crystal; space group; case; measured; theory; result
B2 Ga4 P5 Sb1; P3m1; -; -; rMS-RPBEl; theoretical band gap 0.00 eV
2H-copper aluminum oxide; P63/mmc; under biaxial strain of +1.5% in the (10-10) plane; unstrained CuAlO2 (P63/mmc): volume 9.99 Å³/atom (diffraction); HSE; volume 10.2 Å^3/atom
hexagonal Ge2Sb2Te5; P-3m1; +3% shear strain between [1-100] and [0001]; -; r²SCAN+rVV10; "strain-induced change in total energy 1.854 meV per atom; shear component of the stress tensor 0.554 GPa"
Cu6 Nb1 Ti5; Immm; -; -; GGA-PBEsol; volume 14.0 Å^3/atom
Bi2 La2 Ni1 Pd1; P-6m2; -; -; r²SCAN; theoretical band gap 0.00 eV
S9 Te1 V1 W4; R3m; -; -; r²SCAN+D3(BJ); E_f -0.89 eV/atom
Pd2Se3; R-3m; -; -; SG4; density of states within about 0.2 eV of the Fermi energy 0.342 states/eV per atom
CuZrF6; P-3; -; -; PBEsol+DMFT; "largest lasting magnetic moment of any d shell in the paramagnetic regime 0.967 Bohr magnetons; maximum short-time (τ = 0) d-shell moment 0.984 Bohr magnetons"
In2 O6 Pb1 Sn1; R-3; at p = 3 GPa; -; TM; theoretical lowest direct bandgap 1.980 eV
As2 N2 Ni1 Sn1 Th2; P-4m2; -; -; MACE-MPA-0 (machine-learned potential); volume 19.3 Å^3/atom
Xe; P63/mmc; at 8 GPa; -; PET-OMAD-S+D3(BJ) (machine-learned potential); volume 34.0 Å^3/atom
khatyrkite (Al2Cu); -; under biaxial strain of +1.2% in the (100) plane; "unstrained Al2Cu (I4/mcm): density 4.35 g/cm³; unstrained Al2Cu (stable tetragonal, I4/mcm): a = 6.054, c = 4.864 Å"; r²SCAN; "unit cell dimension c 4.871 angstrom; theoretical density 4.452 g/cm³; mean distance to the closest neighbouring atom 2.518 angstrom; minimum distance from Cu to its nearest neighbors 2.435 angstrom; distance from copper to the furthest atom in its first coordination sphere 2.565 angstrom; ε_⊥ (normal to the (100) plane) -0.931 %"